Within GFN1-xTB (tight binding), Ga6AsN5 (P31m, No. 157) ((0001) in-plane biaxial strain of +1.6%) is found to have a V/N of 15 Å^3/atom.
Within PET-OMat-S (machine-learned potential), SbGaAl2N4 (P3m1, No. 156) (remark: without LO-TO splitting) is found to have an ω_max(Γ) of 716 cm^-1.
InGa5P6 (P3m1, No. 156) was studied in GFN1-xTB (tight binding), where its V/N equals 23 Å^3/atom.
VW7N8 (P3m1) was studied in SevenNet-0 (machine-learned potential), where its bulk modulus K equals 392 GPa.
CrTi2HfN4 (Pmmm, No. 47) was studied in rSCAN, where its net spin moment equals 0.3 μB per atom.
Within PBEsol, B2 TiZn is found to have a Voigt–Reuss–Hill shear modulus of 50.41 GPa, an aggregate Young's modulus Y (VRH) of 133.5 GPa, an elastic stiffness coefficient c11 of 145.6 GPa, an elastic stiffness coefficient c12 of 116.6 GPa, an elastic stiffness coefficient c44 of 108.1 GPa and an isotropic Poisson ratio (VRH) of 0.324.
Si3Ge3N8 (C2, No. 5) was studied in r2SCAN, where its mass density equals 4.727 g/cc, its mean nearest-neighbor separation equals 1.760 Å, its a-axis length equals 9.355 Å, its lattice parameter b equals 6.633 Å, its cell parameter along the c axis equals 6.572 Å and its β (conventional cell) equals 134.5 °.
Zn2Hg2SeTe3 (Cm) was studied in PET-OMAD-S (machine-learned potential), where its enthalpy of formation equals -0.3 eV/atom.
Within rev-vdW-DF2, hexagonal BN (ε_[11-20] = +2%, uniaxial) is found to have a mean strain normal to the load axis of -0.172 %.
Within r2SCAN, hcp Rh (ε_[0001] = -0.5%, uniaxial) (remark: doubtful) is found to have an avg. Fermi velocity vF of 3.892 10⁵ m/s.
TaWMoRu (F-43m, No. 216) was studied in MACE-MPA-0 (machine-learned potential), where its bulk modulus K equals 294 GPa.
Within HSE06@PBE, Mg2CdCaTe4 (Cm, No. 8) is found to have a theoretical Eg^dir of 2.485 eV.
Within PBE, TaAs (I41md, No. 109) is found to have an elastic stiffness coefficient c44 of 76.08 GPa.
Within PET-OMAD-S (machine-learned potential), YScIn2N4 (Pm, No. 6) ((001) in-plane biaxial strain of +3%) is found to have an energy difference ΔE with respect to the unstrained lattice of 25.20 meV per atom and a mean in-plane stress (negative in compression) of 10.25 GPa.
CrMnO4 (P21/m, No. 11) (ε_[001] = -0.8%, uniaxial) was studied in PBEsol, where its a-axis length equals 4.657 Å, its lattice parameter b equals 2.873 Å, its cell parameter along the c axis equals 9.044 Å, its mass density equals 4.693 g/cc, its mean nearest-neighbor separation equals 1.878 Å and its shortest center-to-vertex distance in the O coordination polyhedron equals 1.868 Å.
Within PBEsol, ZrTiO4 (P2/c, No. 13) ((001) in-plane biaxial strain of -2.4%) is found to have a longest Zr bond length in the first coordination shell of 2.131 Å and a lattice strain perpendicular to the (001) planes of 3.682 %.
ZrW2TiSi4 (Pm, No. 6) was studied in WC, where its density of electronic states g(E) within roughly 0.2 eV on either side of the Fermi level equals 0.640 states/eV per atom.
Within REBO (force field), a two-dimensional crystal of MoS2 (biaxially strained in plane by +0.8%) is found to have an energy difference ΔE with respect to the unstrained lattice of 2.283 meV per atom and a mean in-plane 2D stress (positive = tensile) of 1.555 N/m.
Within LDA, InTaS2Se2 (Pm) is found to have a V/N of 22 Å^3/atom.
SrAl2HfO6 (Imm2, No. 44) ((001) in-plane biaxial strain of -0.8%) was studied in PBE, where its longest Sr bond length in the first coordination shell equals 2.508 Å and its lattice strain perpendicular to the (001) planes equals 0.443 %.
Within TPSS, Li2MnF5 (C2/c) (+2% uniaxial strain along [010], other dimensions held) (remark: not the ground state) is found to have a net spin moment of 0.5 μB per atom.
Within MACE-MPA-0 (machine-learned potential), Cd3Zn2O5 (I4/mmm, No. 139) is found to have a V/N of 12 Å^3/atom.
Within PBEsol, Ti5VC4 (P-3m1, No. 164) is found to have a V/N of 12 Å^3/atom.
Within PBEsol, anatase TiO2 (I41/amd, No. 141) (at 4 GPa) is found to have a theoretical VBM–CBM gap of 2.0 eV. Measurements on TiO2 (anatase, I41/amd) at ambient pressure find a band gap of 3.2 eV.
LiSrTiH6 (F-43m, No. 216) (ε_[111] = -1%, uniaxial) was studied in PBEsol, where its net spin moment equals 0.1 μB per atom.
Within LDA, a two-dimensional crystal of W2SSe3 (remark: doubtful) is found to have an electron affinity (EA) of 4.1 eV.
Within PBEsol, NbN (P63mc) (remark: doubtful: it includes the strain energy of another functional's geometry) is found to have an enthalpy of formation of -0.9 eV/atom. Experiment gives NbN (hexagonal) a formation enthalpy of -55.9 kcal/mol (298 K).
Within non-SCC DFTB (tight binding), alpha-cristobalite SiO2 (P41212, No. 92) is found to have a θD^el of 559.0 K. Experimentally, it has a Debye temperature of 475 K (α-cristobalite, calorimetric, low-temperature limit, approximate).
TiTaRu2 (P4/mmm, No. 123) was studied in WC, where its density of electronic states g(E) within roughly 0.2 eV on either side of the Fermi level equals 0.789 states/eV per atom and its avg. Fermi velocity vF equals 3.397 10⁵ m/s.
NaAg4Br5 (C2/m, No. 12) was studied in PBE, where its V/N equals 25 Å^3/atom.
Within rSCAN, MgZnO2 (P3m1, No. 156) (under biaxial strain of +3% in the (0001) plane, other dimensions fixed) is found to have an energy difference ΔE with respect to the unstrained lattice of 19.93 meV per atom and a mean in-plane stress (negative in compression) of 8.762 GPa.
CrFePtAu (Pmm2, No. 25) was studied in SevenNet-0 (machine-learned potential), where its V/N equals 15 Å^3/atom.